r2SCAN run on half-Heusler ThNiSn finished: calculated least direct gap = 0.53 eV
HSE06 run on Sr₂TaSbO₆ [No. 12] finished: calculated least direct gap = 2.55 eV
HSE06 run on LiAgCl₂ [No. 123] finished: calculated least direct gap = 5.23 eV
r²SCAN+rVV10 run on CsPbF₃ [No. 99] finished: calculated least direct gap = 3.72 eV
HSE06 run on CaICl [No. 31] finished: calculated least direct gap = 4.99 eV
HSE06 run on CsZnAs [No. 12] finished: calculated least direct gap = 1.77 eV
HSE06 run on Li₄BaBi₂Te [No. 123] finished: calculated least direct gap = 0.87 eV
HSE06 run on BaHfCl₆ [No. 148] finished: calculated least direct gap = 5.60 eV
HSE06 run on Ba₂ZrS₄ [No. 64] finished: calculated least direct gap = 1.52 eV
HSE06 run on Tl₂ZrTeO₆ [No. 225] finished: calculated least direct gap = 1.77 eV
HSE06 run on otavite (CdCO3) [R-3c] finished: calculated least direct gap = 5.63 eV
r2SCAN run on Sr₂LuIn₃O₈ [No. 31] finished: calculated least direct gap = 2.92 eV
HSE06 run on Cs2SiOS2 [C2/m] finished: calculated least direct gap = 4.55 eV
HSE06 run on RaTe₃ [No. 113] finished: calculated least direct gap = 1.60 eV
HSE06 run on Bi₂ZnO₄ [No. 23] finished: calculated least direct gap = 3.36 eV
HSE06 run on InS [No. 139] finished: calculated least direct gap = 1.66 eV [experimental value: InS (Pnnm): smallest direct gap = 2.44 eV (single crystal, 300 K, optical measurements)]
HSE06 run on WOSCl₆ [No. 5] finished: calculated least direct gap = 1.36 eV
HSE06 run on Sn₆SiO₈ [No. 216] finished: calculated least direct gap = 2.45 eV
HSE06 run on CsInS₂ [No. 15] finished: calculated least direct gap = 3.53 eV
r2SCAN run on PrZrO2N [P21/c] (remark: 4f levels left out) finished: calculated least direct gap = 2.34 eV
HSE06 run on Cs3BAs2 [C2/c] finished: calculated least direct gap = 2.39 eV
HSE06+D3 run on CsAgTe [No. 62] finished: calculated least direct gap = 1.76 eV, density = 6.70 g/cm³, energy above competing phases = 28 meV/atom
HSE06 run on RbN₃ [No. 12] finished: calculated least direct gap = 5.80 eV
HSE06 run on KGe2SbTe4 [R-3m] finished: calculated least direct gap = 1.24 eV
HSE06 run on LiAl(CN₂)₂ [No. 15] finished: calculated least direct gap = 4.63 eV
r²SCAN+rVV10 run on Tl₂CaS₂ [No. 166] finished: calculated least direct gap = 2.02 eV
HSE06 run on LiHgB3O6 [P21] finished: calculated least direct gap = 5.31 eV, calculated band gap with spin-orbit coupling = 5.26 eV, density = 4.15 g/cm³, energy above competing phases = 53 meV/atom
HSE06 run on BiIn₂Se₃I [No. 160] finished: calculated least direct gap = 1.39 eV
r²SCAN+rVV10 run on LiPb₂Br₅ [No. 55] finished: calculated least direct gap = 2.82 eV
r²SCAN+rVV10 run on TlSbTe₂ [No. 166] finished: calculated least direct gap = 0.21 eV
HSE06 run on RbLuS₂ [No. 166] finished: calculated least direct gap = 4.13 eV
r2SCAN run on Sr₂ThTe₄ [No. 65] finished: calculated least direct gap = 2.08 eV